Calculated properties

compound, space group, system, functional, remark, result, experiment
erbium scandium palladium telluride (Er5Sc2Pd2Te2), No. 44, -, DFT (r2SCAN), -, shear modulus 32 GPa; E-modulus 85 GPa, -
copper cadmium indium sulfide (CuCd2InS4), No. 121, -, DFT (r2SCAN), -, B0 66 GPa, -
GeNi7Si16, No. 225, "(111) facet, spin-paired calculation", DFT (r2SCAN), -, surface energy σ 0.88 J m⁻², -
Na2HgO2, I4/mmm, -, DFT (r2SCAN), -, optical dielectric constant calculated with r2SCAN 3.45, -
Cd(NO3)(OH)·H2O, No. 61, -, r2SCAN+rVV10, -, average volume per atom 10.1 Å³/atom, volume = 10.44 Å³/atom (diffraction)
ordered Mg0.5Hg0.5S, No. 115, -, DD-r2SCANH with spin-orbit coupling, -, calculated bandgap 2.51 eV, -
intermetallic Sr2Cu5Al5, No. 65, -, DFT (r2SCAN), -, "Fermi velocity (RMS average) 6.33 10⁵ m/s; plasma frequency along the a axis 4.76 eV; plasma frequency along the b axis 4.39 eV; ħω_p,c 5.27 eV", -
Ag7Cr8CuHf8S32, No. 42, -, DFT (r2SCAN), -, max. atomic moment 2.79 μB; magnetisation μ0M 0.00 T; min(E_non-FM) − EFM -9 meV per magnetic atom, -
neodymium palladium oxide (Nd2PdO4), No. 64, "gap: HSE06, wavelength: 589, thickness: 500", "r2SCAN with independent particles and HSE06's gap, where absorption reaches 1 per μm", "by direct transitions alone, 0.81 eV above the indirect gap", photon energy at α = 1 × 10⁴ cm⁻¹ 2.34 eV, -
AgInSSe, No. 24, -, DFT (r2SCAN), -, optical dielectric constant calculated with r2SCAN 7.38, -
yttrium carbide (Y4C5), No. 55, (110) facet, RPBE, -, adsorption energy of intact H2 (RPBE) -0.07 eV, -
indium tin bromide (InSn2Br5), No. 140, -, DFT (r2SCAN), -, total magnetic moment per atom 0.00 μB/atom, -
potassium zinc oxide (K3Zn2O4), No. 15, -, hybrid DFT (HSE06), -, calculated bandgap 0.00 eV, -
BaO5SiSr2, No. 140, -, DFT (r2SCAN), -, total magnetic moment per atom 0.00 μB/atom, -
rubidium silver hafnium telluride (RbAgHfTe3), No. 11, -, hybrid DFT (HSE06), -, calculated minimum vertical gap between the valence and conduction bands 0.77 eV; bandgap calculated with spin–orbit coupling (SOC) 0.58 eV, -
YbAu2In4, P21/m, -, r2SCAN+rVV10, -, elongation of the Wulff shape 1.03; flatness of the Wulff polyhedron 1.04; dominant facet family's share of the equilibrium crystal shape (ECS) area 16 %; weighted surface energy of the Wulff shape 0.977 J m⁻²; formation energy of a 5 nm nanoparticle -0.318 eV atom⁻¹; equilibrium crystal shape (ECS) sphericity Ψ 0.95, -
yttrium bismuth molybdenum oxide (Y35BiMo6O72), No. 1, -, DFT (r2SCAN), -, crystallographic density Dx 5.44 g/cm^3; energy relative to competing phases 3 meV/atom; E_coh 6.88 eV atom⁻¹, -
orthorhombic Gd2O5Ti, -, -, DFT (r2SCAN), -, elongation of the Wulff shape 1.209; flatness of the Wulff polyhedron 1.13; dominant facet family's share of the equilibrium crystal shape (ECS) area 51 %; weighted surface energy of the Wulff shape 1.00 J m⁻²; formation energy of a 5 nm nanoparticle -3.546 eV atom⁻¹; equilibrium crystal shape (ECS) sphericity Ψ 0.88, -
intermetallic LaPd2Au, No. 123, (221) facet, DFT (r2SCAN), -, WF 3.64 eV, -
Ag3GeTe4, No. 121, -, r2SCAN+rVV10, -, B0 49 GPa, -
GeRhTe, No. 61, -, r2SCAN+rVV10, -, total magnetic moment per atom 0.00 μB/atom, -
ordered Ba0.5Sr0.5O, No. 166, -, r2SCAN0, -, calculated bandgap 4.98 eV, -
Al8C3N4, No. 166, -, DFT (r2SCAN), -, E_f -0.86 eV atom⁻¹, -
Gd(SeO3)Cl, Pnma, -, an estimate of Ce³⁺'s light (r2SCAN+U ΔSCF and a learned potential's force constants), -, estimated Stokes shift for trivalent cerium 0.21 eV; estimated FWHM of each of the two Ce³⁺ emission bands at 300 K 197 meV, -